Calculated properties

r2SCAN meta-GGA gives the S(Sb) defect (next to 1 Al and 3 In) in In2AlAsSb2 (space group #156) (1 out of 8) a lattice constant a of 4.400 Å, a lattice constant c of 10.88 Å, a mean distance from the doped site to its 4 nearest neighbours of 2.621 Å and a change in volume per atom of -1.716 %.

DFT (PBEsol) predicts that a neutral O vacancy (site 3 of 4) in KLiTa2O6 (space group Pmm2) (30-atom cell, from the pure elements) has a formation energy of 6.0 eV.

r2SCAN meta-GGA predicts that the N(O) defect (site 2 of 4) in cadmium zinc oxide (CdZn2O3) (space group #146) (4.17% N-doped) has a net spin moment of the cell of 1 μB and a largest spin moment on one atom of 0.328 μB.

DFT (PBE) gives Heusler Co2MnGa(110) surface (space group #225) (8.1 Å thick film) (remark: doubtful) a spin polarisation near the Fermi level of -2.39 %.

rev-vdW-DF2 predicts that a sheet of Cr3AlO4Cl4 (space group Amm2) (1 layer) has a cleavage energy of 0.2 J/m2.

DFT-LDA predicts that Pb substituting for Ag in AgInS2 (space group Fdd2) (under -1% of biaxial strain in the (110) plane, 1 in 8) (remark: doubtful: it includes the strain energy of another functional's geometry) has a substitution energy of 1.0 eV.

DFT (PBE) gives the B(N) defect (site 1 of 2) in Hf5C2N3 (space group #12) (1 out of 9) a lattice constant a of 10.80 Å, a lattice constant b of 3.254 Å, a lattice constant c of 7.971 Å, a mean distance from the doped site to its 6 nearest neighbours of 2.311 Å and a change in volume per atom of 1.269 %.

DFT-LDA predicts that Li4ClF3 (space group #221) (remark: doubtful: the cell and its end members may not have kept one structure) has an energy of mixing from LiF and LiCl in the Fm-3m structure of 186.1 meV/atom.

rSCAN predicts that the Fe(Al)^0 defect in Fe2AlB2 MAB phase (supercell of 25 atoms) has a density of states within about 0.4 eV of the Fermi level of 0.257 states/eV per atom, a spin polarisation near the Fermi level of -2.65 %, a net spin moment of the cell of 19.6 μB and a largest spin moment on one atom of 2.960 μB.

r2SCAN meta-GGA gives the V(C)^0 defect (site 4 of 4) in Si5C4Ge (space group #8) (supercell of 30 atoms) a mean outward shift of the defect site's first shell of neighbours of -0.215 Å and a largest shift of a host atom of 1.328 Å.

DFT (PBE) predicts that phenacite-type Ge3N4(0001) surface (7.7 Å thick film) (remark: doubtful: it includes the strain energy of another functional's geometry) has a surface energy of 1.9 J/m2.

optB88-vdW predicts that ZnSiN2(11-20) surface (space group #160) (4.6 Å thick film) (remark: doubtful: it includes the strain energy of another functional's geometry) has a surface energy of 1.8 J/m2.

rSCAN gives the (11-20) face of scandium aluminum nitride (ScAlN2) (space group #160) (8.2 Å thick film) an electron affinity of 2.2 eV.

LAK gives the Bi(Li) defect in LiPt2 intermetallic (space group #227) (25% Bi-doped) a density of states within about 0.4 eV of the Fermi level of 0.448 states/eV per atom.

DFT (PBEsol) predicts that FeNiPt2 (space group P4/mmm) has a magnetic moment of 1.2 μB/atom.

MACE-MPA-0 (machine-learned potential) gives the (10-11) face of Cu2Al3 intermetallic (space group #166) (7.3 Å thick film) a surface energy of 1.0 J/m2.

SCAN gives a 2D sheet of tungsten sulfide (WS3) (space group #130) (3L) a calculated smallest direct gap of 1.194 eV.

r2SCAN meta-GGA predicts that the (010) face of zirconium titanium nitride (Zr3TiN2) (space group #38) (7.7 Å thick film) has a density of states within about 0.2 eV of the Fermi level of 0.747 states/eV per atom.

DFT (PBEsol) gives the (010) surface of LaAu (space group Cmcm) (11.4 Å film) a work function of 2.8 eV.

DFT (PBE) gives the B(Si) defect (site 1 of 4) in GeSi2N4 (space group #6) (1 out of 8) (remark: doubtful: it includes the strain energy of another functional's geometry) a substitution energy of 2.7 eV.

DFT-LDA gives the V(Al)^0 defect (4-fold site) in Al2CS (space group #8) ((11-20) biaxial strain ε = -1.6% (indexed on the ordered crystal's axes), 32 atoms per cell, elemental reference states) (remark: doubtful: it includes the strain energy of another functional's geometry) a formation energy of 4.2 eV.

HSE06@PBE predicts that tetragonal HfO2(100) surface (3.6 Å thick film) has an ionization potential of 7.4 eV.

MACE-MPA-0 (machine-learned potential) gives HfZrSiGeO8 (space group I-4m2) an elastic constant C44 of 85.43 GPa, a highest zone-centre vibration of the computed cell of 931.9 cm⁻¹, an energy of mixing from HfZrSi2O8 and HfZrGe2O8 in the I-4m2 structure of 4.673 meV/atom, a Poisson's ratio (Hill average) of 0.312, a longitudinal speed of sound in a polycrystal of 7.293 km/s and a transverse speed of sound in a polycrystal of 3.812 km/s.

Measurements on CrSiTe3 (R-3) find a saturation moment per atom of 0.6 μB (layered van der Waals honeycomb, single crystal, 2 K, isothermal magnetization). PBE+D3(BJ) predicts that CrSiTe3 (space group #148) has a magnetic moment of 0.6 μB/atom.